Computed values

potassium tin tribromide (KSnBr3) (Cmcm), (100) face, d_slab = 8.6 Å / DFT-LDA / E_vac − E_VBM: 5.36 eV
SrY2Ag2Al7 (C2/m), neutral Ag vacancy, 36-atom cell / r²SCAN+SOC / density of states within about 0.4 eV of the Fermi energy: 0.408 states/eV per atom
In2AlSb3 (Pmmn), (100) face, d_slab = 10.0 Å / HISS / calculated band-gap energy: 0.00 eV
V5Pd (C2/m) / SevenNet-l3i5 (machine-learned potential) (remark: without LO-TO splitting) / ω_max(Γ): 252 cm⁻¹
CsK2InBr4 (I4/mmm) / HSEsol / calculated band-gap energy: 3.13 eV
TiSTe (P2/m), I dopant on a Te site (ITe), substituted fraction x = 1/8 / r²SCAN+D3(BJ) / density of states within about 0.4 eV of the Fermi energy: 0.427 states/eV per atom
ordered Ti5Ta0.5Nb0.5 (C2/m) / vdW-DF2 / mean atomic volume: 18.2 A^3/atom
calcium metagermanate wollastonite / HSE06 hybrid DFT / calculated largest gap near EF: 5.434 eV / calculated E_LUMO − E_HOMO: 5.434 eV
Ti5Sn3 (P6_3/mcm), As dopant on a Sn site (AsSn), substituted fraction x = 1/12 / DFT (PBEsol) / substitutional energy: -1.25 eV
Mo4GaTe4S4 (I-4m2), Cl substituting for S, 1 in 8 / DFT (PBEsol) (remark: doubtful: the cells may differ in a second way, such as a distortion that only some of them made, so their differences needn't come from the stated change) / substitutional energy: 0.08 eV
YbAl2Ge2 (P-3m1), (0001) face, d_slab = 13.5 Å / r2SCAN meta-GGA / electron work function: 4.10 eV
Hf6In5Sb (Cmmm), (010) face, d_slab = 6.6 Å / HSE06 hybrid DFT (remark: doubtful: it includes the strain energy of another functional's geometry) / surface energy: 1.36 J/m²
NaClF2 (R-3m) / DFT-LDA / mean atomic volume: 15.8 A^3/atom
WSSe (Pnma), isolated sheet, 1L / HSE06+D3(BJ) / calculated Eg (direct): 2.177 eV / hole eff. mass (directional harmonic avg.): 0.377 m0; vs expt.: WSSe (alloy, P63/mmc): optical gap = 1.77 eV (1 layer, micro-photoluminescence peak)
ordered CaBiO2I0.25Br0.5Cl0.25 (P1) / optB88-vdW (remark: doubtful: it includes the strain energy of another functional's geometry) / formation energy from the elements: -2.30 eV atom⁻¹
CsKMgPb (P2_1/m) / r2SCAN meta-GGA / formation energy from the elements: -0.24 eV atom⁻¹
Ti2PtS4Se2 (Cm) / PET-OMat-S+D3(BJ) (machine-learned potential) / formation energy from the elements: -0.98 eV atom⁻¹
ZrTi4NbN6 (P2/m), neutral N vacancy defect (VN) (site 2 of 4), relative to the pure elements, supercell of 24 atoms / r2SCAN meta-GGA (remark: doubtful) / defect formation enthalpy ΔHf: 2.64 eV
Ca3InN3 (P6_3/m), neutral In vacancy defect (VIn), relative to the pure elements, supercell of 28 atoms / MACE-MPA-0 (machine-learned potential) / defect formation enthalpy ΔHf: 2.79 eV
thallic fluoride (TlF3) (Pnma), (010) face, d_slab = 7.1 Å / vdW-DF-cx / calculated band-gap energy: 2.08 eV
KC2N5H4O6 (P1) / DFT-LDA (remark: doubtful: it includes the strain energy of another functional's geometry) / formation energy from the elements: -0.79 eV atom⁻¹
Mg2Pb3S3Se2 (Cm), neutral Pb vacancy defect (VPb) (site 2 of 3), 30-site supercell / HSE06 hybrid DFT / calculated largest gap near EF: 1.332 eV / calculated E_LUMO − E_HOMO: 0.000 eV
Ni6Sn7Bi (Pm) / r2SCAN meta-GGA / density of states within about 0.4 eV of the Fermi energy: 0.417 states/eV per atom
CrAl12, thin film exposing the (001) face, ~8 Å thick, outermost Al replaced by Zn / HSE06 hybrid DFT / calculated band-gap energy: 0.00 eV
Mg3Pd (P63/mmc), (11-20) surface, 6.9 Å film / HSE06 hybrid DFT / electron work function: 3.86 eV
W2Ru3Co3 (P-6m2) / r2SCAN meta-GGA / density of states within about 0.4 eV of the Fermi energy: 0.813 states/eV per atom
SrMg2Ag9 (R-3m), neutral Mg vacancy defect (VMg), relative to the pure elements, supercell of 48 atoms / DFT (PBEsol) / defect formation enthalpy ΔHf: 1.59 eV
Ca3Zr3Te3S2O16 (P1), intermediate pair configuration / AM05 / calculated largest gap near EF: 1.701 eV / calculated E_LUMO − E_HOMO: 1.701 eV
CdZn2O3 (Pm), N dopant on an O site (NO) (site 4 of 6), N doping level: 8.33% / HSE06 hybrid DFT / calculated largest gap near EF: 1.244 eV / calculated E_LUMO − E_HOMO: 1.244 eV / net μ_spin per cell: 1 Bohr magnetons / highest spin moment of any atom: 0.640 Bohr magnetons
Ta2PdS6 (C2/m), N dopant on a S site (NS) (site 2 of 3), substituted fraction x = 1/18 / rVV10 / substitutional energy: 2.00 eV
α-nickel(II) molybdate, Li dopant on a Mo site (LiMo) (site 1 of 2), substituted fraction x = 1/4 / PBE0-1/3 (remark: doubtful: the cells may be in different spin or electronic states, so their differences needn't come from the stated change) / calculated largest gap near EF: 3.834 eV / calculated E_LUMO − E_HOMO: 3.834 eV / net μ_spin per cell: 5 Bohr magnetons; vs expt.: undoped NiMoO4 (C2/m): band gap = 2.2 eV
Zr4FeCu3 (P4/mmm), (110) face, d_slab = 11.3 Å / DFT (PBEsol) / surface energy: 1.78 J/m²